Calculated properties

compound, space group, case, experimental value, functional, remark, top optical phonon [cm⁻¹]
TaAs (tantalum arsenide), I4_1md, -, "highest zone-centre phonon = 260.9 cm⁻¹ (non-centrosymmetric body-centred tetragonal, single crystal, 300 K, polarized Raman scattering)", PET-MAD-S 1.6 (machine-learned potential), without LO-TO splitting, 251
KHF2, I4/mcm, "+2.4% equibiaxial strain in (110), other strain components zero", unstrained KHF2 (I4/mcm): highest zone-centre phonon = 1450 cm⁻¹ (infrared absorption between 90 and 293 K), DFT (LDA), without LO-TO splitting, 1733
4H-Ge, -, +2% (0001) biaxial strain, "unstrained Ge (diamond, Fd-3m): highest zone-centre phonon = 300.7 cm⁻¹ (single crystal, 298 K, Raman scattering)", PET-OMAD-S (machine-learned potential), without LO-TO splitting, 276
HInO2, Pnnm, using the HGaO2 cell parameters, -, DFT (r2SCAN), without LO-TO splitting, 1589
Mg2Cd2S3Se, Cmmm, -, -, PBEsol+D3(BJ), without LO-TO splitting, 315
zinc-blende AlP, -, -, "zone-centre TO phonon = 439 cm⁻¹ (sphalerite, 298 K)", DFT (r2SCAN), without LO-TO splitting, 439
FeCl2 (iron chloride), R-3m, -, -, r²SCAN+rVV10, without LO-TO splitting, 278
ZrGeO4, R-3m, -, "ZrGeO4 (I41/a): highest zone-centre phonon = 802 cm⁻¹ (powder, Raman spectroscopy)", rigid-ion Morse (force field), without LO-TO splitting, 1060
InGa2SbN4, P-42m, -, -, SevenNet-l3i5 (machine-learned potential), without LO-TO splitting, 586
TiRuO3, R-3, -, -, SevenNet-l3i5 (machine-learned potential), doubtful: it relaxed to a cell whose proportions differ from the given one's by over 8%; without LO-TO splitting, 592
CaTiO3 (calcium titanium oxide), P4mm, -, -, DFT-PBE, without LO-TO splitting, 723
Cu2O, Pn-3m, -3% uniaxial strain along [111], "unstrained Cu2O (cuprite, Pn-3m): highest zone-centre phonon = 605 cm⁻¹ (single crystal, infrared reflectance with Kramers-Kronig transformation)", DFT-PBE, without LO-TO splitting, 617
NaMgAs, P4/nmm, -, -, DFT-PBEsol, without LO-TO splitting, 310
intermetallic RhNiAl2, P4/mmm, -, -, PW91, without LO-TO splitting, 392
CdZnSeTe, P3m1, -, -, PET-OMat-S (machine-learned potential), without LO-TO splitting, 171
TaNbW2S4Se4, P-6m2, +1.6% biaxial strain in the (0001) plane, -, GFN1-xTB (tight binding), without LO-TO splitting, 344